First-principles data

| Formula | Symmetry | System | Functional | Remark | Result | observed |
|---|---|---|---|---|---|---|
| Zr4Ta4Se3S | I4mm | - | HSE06+D3(BJ) | - | E_form -1.1 eV per atom | - |
| lithium calcium borate (LiCaBO3) | P-1, No. 2 | - | PBEsol | - | arithmetic mean of the Voigt and Reuss shear moduli 30.44 GPa; Young's modulus E in the Hill approximation 80.92 GPa; Poisson's ratio (Voigt–Reuss–Hill average) 0.329; polycrystalline longitudinal elastic wave velocity vl 6.713 km/s; aggregate shear-wave velocity VS 3.387 km/s | - |
| ScCoSi | P4/nmm, No. 129 | - | PBEsol | - | B0 130 GPa | - |
| In2Ga3P4As | R3m, No. 160 | - | PBEsol | without LO-TO splitting | top zone-centre optical mode 362 cm⁻¹ | - |
| Mg4HgS5 | R3m, No. 160 | - | r2SCAN | - | unit-cell parameter a 4.044 angstrom; cell parameter along the c axis 49.43 angstrom; mass density 3.260 g/cm^3; mean nearest-neighbor separation 2.460 angstrom | - |
| CsLiSnBr2Cl4 | C2, No. 5 | - | MACE-MPA-0+D3(BJ) (machine-learned potential) | - | volume per atom 33 Å^3/atom | - |
| Cs2LiAlCl6 | Fm-3m, No. 225 | - | r2SCAN | without LO-TO splitting | top zone-centre optical mode 329 cm⁻¹ | - |
| CoPdAgIn | Pmmm | - | r2SCAN | - | total magnetic moment per atom 0.4 Bohr magnetons per atom | - |
| theta-alumina | - | +2% (001) biaxial strain, out-of-plane dimension fixed | r2SCAN | without LO-TO splitting | top zone-centre optical mode 818 cm⁻¹ | unstrained Al2O3 (corundum, R-3c): highest zone-centre phonon = 751 cm⁻¹ (ceramic, Raman backscattering) |
| Mn2OsSi | Pmmm, No. 47 | - | LDA | - | calculated band-gap energy 0.0 eV | - |
| ZrPdIn | Cmcm, No. 63 | - | AM05 | - | density of states N(E) averaged over approximately EF ± 0.2 eV 0.644 states/eV per atom | - |
| ZnMoN2 | P63mc, No. 186 | biaxially strained by +2% in the (10-10) plane | r2SCAN | - | volume per atom 11 Å^3/atom | - |
| NbTiFe | Imma, No. 74 | - | r2SCAN | doubtful | mass density 7.128 g/cm^3; mean nearest-neighbor separation 2.633 angstrom; unit-cell parameter a 4.978 angstrom; lattice parameter b 5.259 angstrom; cell parameter along the c axis 6.999 angstrom; average distance from the Ti site to its 6 nearest neighbors 2.555 angstrom | - |
| WAlO4 | C2/m, No. 12 | biaxially strained by -1% in the (001) plane | HSE06 | without LO-TO splitting | top zone-centre optical mode 918 cm⁻¹ | - |
| PbSnSSe | R3m, No. 160 | biaxially strained by +0.8% in the (0001) plane | PBEsol | - | elastic strain energy 0.809 meV per atom; half-trace of the in-plane stress tensor (compression negative) 0.620 GPa | - |
| Sc6SiGeC2 | Fm-3m | -1.6% biaxial strain in the (001) plane | r2SCAN | - | lowest q = 0 optical phonon frequency ν_opt (minus sign if imaginary) 75.72 cm⁻¹ | - |
| TiZrGe | I4/mmm | on the lattice of TiVGe | HSE12+SOC | - | calculated band-gap energy 0.0 eV | - |
| MgCdZn2S4 | P-42m, No. 111 | - | mBEEF | - | E_form -1.0 eV per atom | - |
| Rb4SeSO6 | P3m1 | - | TASK | - | calculated band-gap energy 5.7 eV | - |
| Sc3NiCu2 | Cmmm, No. 65 | +3% (001) biaxial strain, out-of-plane dimension fixed | AM05 | - | density of states N(E) averaged over approximately EF ± 0.2 eV 0.750 states/eV per atom | - |
| GaIn2BP4 | Pm, No. 6 | - | PET-OMat-S (machine-learned potential) | - | lowest q = 0 optical phonon frequency ν_opt (minus sign if imaginary) 58.84 cm⁻¹ | - |
| CaMgSF2 | P4mm, No. 99 | - | RPA@r²SCAN | - | E_form -3.2 eV per atom | - |
| AuBO2 | Cc | - | G0W0+BSE | - | binding energy Eb of the lowest-energy direct exciton 0.505 eV | - |
| TiReS3Se | P3m1 | - | LDA | doubtful: it includes the strain energy of another functional's geometry | E_form -0.8 eV per atom | - |
| InGaN2 | I-42d, No. 122 | biaxially strained by -1% in the (001) plane | vdW-DF | - | calculated band-gap energy 0.7 eV | In0.5Ga0.5N (alloy, wurtzite, P63mc): band gap = 1.75 eV (film, 295 K, optical absorption) |
| RuPd2NiGe2 | P-4m2, No. 115 | - | r2SCAN | - | volume per atom 14 Å^3/atom | - |
| MgCa2F6 | P-31m | +1.5% uniaxial strain along [0001] | LDA | - | elastic strain energy 0.263 meV per atom; uniaxial normal stress (compression negative) 0.767 GPa | - |
| Ni3Si | Fm-3m | - | LDA | - | density of states N(E) averaged over approximately EF ± 0.2 eV 0.653 states/eV per atom; mean Fermi speed 4.607 10⁵ m/s | - |
| cadmium telluride (CdTe) | - | - | PBEsol | - | calculated Eg^dir 0.646 eV | band gap = 1.45 eV (cubic) |
| indium nitride (InN) | - | - | PBEsol | - | unit-cell parameter a 3.539 angstrom; cell parameter along the c axis 5.716 angstrom; mass density 6.901 g/cm^3; mean nearest-neighbor separation 2.157 angstrom; shortest N–neighbor distance in the first coordination shell 2.157 angstrom; largest N–ligand distance in the first coordination shell 2.166 angstrom | a = 3.533, c = 5.693 Å (hexagonal), density = 6.88 g/cm³ (wurtzite, 300 K) |
| AgZn2AlSe4 | I-42m, No. 121 | - | mBJ | - | hole effective mass (harmonic mean over directions) 0.726 m_e | - |
| Al6BAs7 | R3m, No. 160 | - | PET-MAD-S 1.6 (machine-learned potential) | - | c44 38.41 GPa; Poisson's ratio (Voigt–Reuss–Hill average) 0.255; Vickers hardness HV from an empirical formula 6.462 GPa; polycrystalline longitudinal elastic wave velocity vl 5.833 km/s; aggregate shear-wave velocity VS 3.347 km/s; Debye characteristic temperature from elastic data 397.2 K | - |